Within DFT-PBEsol, ordered PbHf0.5Ti0.5O3 in Fm-3m (under uniaxial strain of +2.4% in the [110] direction, other dimensions fixed) is found to have a computed bandgap of 2.31 eV.
ZrSiO4 in P-4m2 was studied in DFT-PBEsol, where its computed Eg (direct) equals 2.217 eV.
O7 Sc1 Si2 Y1 in C2 (under biaxial strain of +1.5% in the (001) plane, other dimensions fixed) was studied in DFT (LDA) (remark: doubtful), where its mh* (harmonic average over directions) equals 2.201 m_0.
the lead scandium tantalum sulfide Pb2ScTaS6 in Pmma was studied in DFT (LDA) (remark: doubtful: it includes the strain energy of another functional's geometry), where its total-energy difference E − E(ordered C2/m) equals 12.15 meV/atom.
Measurements on KLuS2 (R-3m) at ambient pressure find a volume of 24.61 Å³/atom (301 K, diffraction). Within DFT-PBEsol, KLuS2 (potassium lutetium sulfide) in R-3m (under an applied pressure of 0.5 GPa) is found to have a volume of 23.8 Å³ per atom.
the chromium gold germanide Cr3AuGe6 in C2/m was studied in DFT-PBE, where its lattice parameter along the a axis equals 6.474 Å, its lattice parameter b equals 3.924 Å, its c-axis lattice parameter equals 13.91 Å and its conventional unit-cell parameter β equals 98.70 degrees.
Within DFT-PBEsol, Zn4S3Se in P3m1 (remark: without LO-TO splitting) is found to have a highest phonon wavenumber at q = 0 (without LO–TO splitting) of 335 cm^-1.
As measured, GeS (orthorhombic, Pnma) has a formation enthalpy of -69 kJ/mol. GeS (germanium(II) sulfide) in F-43m was studied in DFT-PBE (remark: doubtful: it includes the strain energy of another functional's geometry), where its enthalpy of formation equals 0.03 eV/atom.
Within DFT-PBEsol, the palladium nickel germanide PdNiGe2 in Pmn2_1 is found to have an enthalpy of formation of -0.40 eV/atom.
Within HSE06@PBE, ordered MoSe0.5Te1.5 in P-3m1 (P-3m1 configuration, 20% heteroatomic pairs) is found to have a computed bandgap of 0.89 eV.
Within vdW-DF, hcp zinc metal in P6_3/mmc ((11-20) plane strained biaxially by +0.75%) is found to have a DOS within ~0.2 eV of EF of 0.208 states/eV per atom, a Fermi-surface average of vF of 13.24 10⁵ m/s, a strain-induced change in total energy of 1.340 meV/atom and an average in-plane stress (tensile positive) of 1.800 GPa.
Fe4Co3Pd intermetallic in P4/mmm was studied in MACE-MPA-0 (machine-learned potential), where its C44 equals 118.0 GPa.
Within hybrid DFT (HSE06), Ge1 O2 Zn1 in P3m1 is found to have a computed bandgap of 1.63 eV.
Hf2Zr3Ga in P-6m2 was studied in PET-OMat-S (machine-learned potential), where its Hill shear modulus equals 45.66 GPa, its isotropic Young's modulus in the Voigt–Reuss–Hill (VRH) scheme equals 118.0 GPa, its C11 equals 153.6 GPa, its C12 equals 66.21 GPa, its C13 equals 57.38 GPa and its C33 equals 185.2 GPa.
In experiments on CsPbCl3 (Pm-3m), the Poisson's ratio is 0.373 (cubic perovskite, single crystal, 323 K, isotropic Hill average from single-crystal elastic constants, ultrasonic pulse), the longitudinal speed of sound is 2.594 km/s (cubic perovskite, single crystal, 323 K, isotropic Hill average from single-crystal elastic constants, ultrasonic pulse), the transverse speed of sound is 1.166 km/s (cubic perovskite, 323 K, isotropic Hill average from single-crystal constants, pulse ultrasonic elastic constants) and the Debye temperature is 119 K (cubic perovskite, single crystal, 323 K, from elastic constants, isotropic Hill average from single-crystal elastic constants, ultrasonic pulse). cubic caesium lead chloride was studied in DFT-PBEsol, where its Voigt-Reuss-Hill Poisson ratio ν_VRH equals 0.324, its vL (polycrystal) equals 3.036 km/s, its shear sound speed (polycrystalline) equals 1.548 km/s and its θD^el equals 157.1 K.
B1 In2 N4 Sc1 in Cm was studied in DFT-PBEsol, where its computed bandgap equals 0.65 eV.
the copper indium oxide CuIn2O4 in Fd-3m was studied in hybrid DFT (HSE06), where its maximum atom-resolved spin moment equals 0.624 Bohr magnetons.
A sheet of PtTe2 was studied in DFT-PBE, where its in-plane ⟨Y2D⟩ equals 58.97 N/m.
C1 Ge4 Sn3 in P3m1 ((10-10) plane strained biaxially by -0.75%) was studied in DFT (LDA) (remark: doubtful), where its DOS within ~0.2 eV of EF equals 0.085 states/eV per atom.
AgGaCl4 in C2/m was studied in PBE+D3(BJ), where its enthalpy of formation equals -0.92 eV/atom.
FePtNi intermetallic in P3m1 ((0001) plane strained biaxially by -1%) was studied in PW91, where its magnetic moment per atom equals 1.24 μB/atom.
cubic perovskite lead metastannate was studied in TPSS, where its Hill shear modulus equals 87.93 GPa, its isotropic Young's modulus in the Voigt–Reuss–Hill (VRH) scheme equals 224.0 GPa, its C11 equals 300.9 GPa, its C12 equals 96.80 GPa and its C44 equals 79.61 GPa.
In experiments on BaH2 (Pnma), the volume is 18.54 Å³/atom (diffraction). Within DFT-PBE, orthorhombic barium dihydride is found to have a volume of 18.6 Å³ per atom.
Within DFT-PBE, the indium gallium phosphide In2GaP3 in P3m1 (cell parameters taken from In2GaAs3) (remark: doubtful: the gap is so narrow that the bands may be crossed or inverted) is found to have a computed bandgap of 0.09 eV.
BaPbZr2O6 in I4mm (+0.8% biaxial strain in the (001) plane) was studied in DFT-PBEsol, where its computed bandgap equals 3.27 eV.
Within GFN1-xTB (tight binding), 3C-carborundum is found to have an energy relative to the P3m1 phase of -456.4 meV/atom.
Within PBEsol+SOC, a 2D form of Se1 Te1 W1 (biaxially strained in plane by -2.4%) is found to have a conduction band minimum below the vacuum level of 3.59 eV.
Within optB88-vdW, the yttrium palladium boride YPd4B in P6/mmm is found to have a DOS within ~0.4 eV of EF of 0.328 states/eV per atom.
FePtPd2 intermetallic in Fm-3m was studied in WC, where its computed bandgap equals 0.00 eV.
Within DFT-PBEsol, ordered Sc0.5Al0.5BN2 in Pm (under uniaxial strain of -1% in the [001] direction) is found to have a volume of 8.5 Å³ per atom.
the yttrium indium nitride YInN2 in P4/mmm was studied in DFT-PBEsol (remark: without LO-TO splitting), where its highest phonon wavenumber at q = 0 (without LO–TO splitting) equals 446 cm^-1.
In the lab, TaN (P63/mmc) shows a volume of 9.89 Å³/atom (diffraction). TaN (tantalum(III) nitride) in P6_3/mmc was studied in DFT-PBE, where its volume equals 10.9 Å³ per atom.